Calculated properties

With r²SCAN, at 300 K with vibrations, we obtain for In2Y in #74 a volume at 300 K with vibrations by r2SCAN of 26.03 Å³ per atom.

With r²SCAN, at 300 K with vibrations, we obtain for BiSrO2I in #63 a volume at 300 K with vibrations by r2SCAN of 23.75 Å³ per atom. When it is measured, the volume is 22.80 Å³/atom (diffraction).

With r²SCAN, at 300 K with vibrations, we obtain for AlPt2SbO8 in #44 a volume at 300 K with vibrations by r2SCAN of 10.64 Å³ per atom.

Calculations on AlGe3Si6 in I-4m2 with r²SCAN, at 300 K with vibrations yield a volume at 300 K with vibrations by r2SCAN of 21.43 Å³ per atom.

With r²SCAN, at 300 K with vibrations, we obtain for Li2Si2O5 in #37 a volume at 300 K with vibrations by r2SCAN of 11.45 Å³ per atom. Measurements on Li2Si2O5 (Ccc2) find a volume of 11.23 Å³/atom (293 K, diffraction).

With r²SCAN+rVV10, at 300 K with vibrations, we obtain for LiTlTe in P4/nmm a volume at 300 K with vibrations by r2SCAN of 28.84 Å³ per atom.

Calculations on cubic NiP2 with r²SCAN, at 300 K with vibrations yield a volume at 300 K with vibrations by r2SCAN of 13.55 Å³ per atom. In experiments on NiP2 (C2/c), the volume is 14.50 Å³/atom (diffraction).

Calculations on xenotime-type LuPO4 with r²SCAN, at 300 K with vibrations yield a volume at 300 K with vibrations by r2SCAN of 11.56 Å³ per atom. Experimentally, it has a volume of 11.40 Å³/atom (diffraction).

Calculations on CoMoB4 in #187 with r²SCAN, at 300 K with vibrations yield a volume at 300 K with vibrations by r2SCAN of 8.71 Å³ per atom.

Calculations on SrS2 in #127 with r²SCAN, at 300 K with vibrations yield a volume at 300 K with vibrations by r2SCAN of 24.71 Å³ per atom.

With r²SCAN, at 300 K with vibrations, we obtain for LaNaS2 in #227 a volume at 300 K with vibrations by r2SCAN of 26.29 Å³ per atom.

With r²SCAN, at 300 K with vibrations, we obtain for NbKS2 in #194 a volume at 300 K with vibrations by r2SCAN of 20.40 Å³ per atom. Experiment gives it a volume of 19.65 Å³/atom (diffraction).